Calculated properties

We ran DFT-r2SCAN on Pb2Zr6ScC6 (R-3m) and found that its formation energy is -0.77 eV per atom.

When RhBO3 (P-62c) is calculated with DFT-r2SCAN, the formation energy is -1.68 eV per atom.

We ran DFT-r2SCAN on Be2CdMgS4 (Pc) and found that its formation energy is -1.19 eV per atom.

When LuK3F6 (Ia-3) is calculated with r²SCAN+rVV10, the formation energy is -3.56 eV per atom.

We ran DFT-r2SCAN on Zr2KBO2 (P-3m1) and found that its formation energy is -2.03 eV per atom.

We ran r²SCAN+rVV10 on Al2CdBr8 (Pc) and found that its formation energy is -1.20 eV per atom.

When Mo3ZrO8 (P-3m1) is calculated with DFT-r2SCAN, the formation energy is -2.47 eV per atom.

We ran DFT-r2SCAN on Hf4PtC3 (P63/mmc) and found that its formation energy is -1.05 eV per atom.

When Pb17BiTi6O36 (P1) is calculated with r²SCAN+rVV10, the formation energy is -1.80 eV per atom.

When Zn3SbTe2 (Cmc2_1) is calculated with DFT-r2SCAN, the formation energy is -0.30 eV per atom.

When RhFe3NbZr (R3m) is calculated with DFT-r2SCAN, the formation energy is -0.22 eV per atom.

We ran r²SCAN+rVV10 on Ta3In2S6 (R32) and found that its formation energy is -1.07 eV per atom.

We ran DFT-r2SCAN on VB2 (C2/m) and found that its formation energy is -0.70 eV per atom. Measurements on VB2 (P6/mmm) find a formation enthalpy of -212 kJ/mol (at 298 K, by solute-solvent drop calorimetry).

We ran r²SCAN+rVV10 on kyanite (Al2SiO5) and found that its formation energy is -3.26 eV per atom. As measured, it has a formation enthalpy of -2594.3 kJ/mol (kyanite, 298 K).

When Ga3Ti (Pm-3m) is calculated with DFT-r2SCAN, the formation energy is -0.33 eV per atom.

We ran r²SCAN+U on Ni12LiCsSb2O18 (Cm) and found that its formation energy is -1.40 eV per atom.